Calculations on Y5Cu4Ga (space group P4/mmm) (-1.2% uniaxial strain along [001]) with r²SCAN yield a volume of 21.1 Å³ per atom. Calculations on intermetallic V₃Al (space group Cmcm) with vdW-DF-cx (remark: doubtful: it includes the strain energy of another functional's geometry) yield an energy of formation of -0.14 eV per atom. With rev-vdW-DF2, we obtain for COS (space group R3m) (under 4.5 GPa) a mean electron mass of 1.28 electron masses. Calculations on the chromium aluminum fluoride CrAlF₆ (space group Fm3̄m) with SCAN yield a calculated band gap of 3.20 eV. With PBEsol, we obtain for the iron silicide Fe₅Si₇ (space group I4mm) a net moment of 0.16 μB per atom. Calculations on WMo3VC5 (space group Amm2) (-1% uniaxial strain along [001]) with CHGNet 0.3.0 (machine-learned potential) yield a volume of 10.2 Å³ per atom. Calculations on Al₂B₃N₃P₂ (space group I4̄m2) with MS-B86bl yield a reflectance at 589 nm of 18.24 %, a refractive index at 589 nm of 1.490, an extinction coefficient at 589 nm of 1.044, a refractive index at 193 nm of 2.780 and an extinction coefficient at 193 nm of 1.867. With PET-MAD-S 1.6 (machine-learned potential), we obtain for ZrAgIn (space group P-62m) a bulk modulus of 94 GPa. Calculations on Y4C3 (space group I-43d) (at 1.5 GPa) with r²SCAN yield an onset of strong absorption (10 per μm) of 1.652 eV, a reflectance at 589 nm of 44.57 %, a refractive index at 589 nm of 4.515, an extinction coefficient at 589 nm of 1.471, a refractive index at 193 nm of 1.967 and an extinction coefficient at 193 nm of 1.626. Calculations on intermetallic UPd₂Al₃ (space group P6/mmm) with optB88-vdW+SOC (remark: not the ground state) yield a density of states within about 0.2 eV of the Fermi level of 1.191 states/eV per atom, a largest spin moment on one atom of 1.649 μB and a largest orbital moment on one atom, in size of 2.346 μB. In experiments on UPd2Al3 (P6/mmm), the ordered moment is 0.85 μB (hexagonal, for U). With r2SCAN-L, we obtain for HfMoSn2S8 (space group C2/m) a density of states within about 0.4 eV of the Fermi level of 0.455 states/eV per atom. Calculations on Fe3Pt (space group P4/mmm) with SCAN yield a density of states within about 0.2 eV of the Fermi level of 0.718 states/eV per atom, a spin polarisation near the Fermi level of -65.20 % and a largest spin moment on one atom of 3.066 μB. When Fe3Pt (Cu3Au type, Pm-3m) is measured, the ordered moment is 2.7 μB (for Fe, 4.2 K, atomically ordered).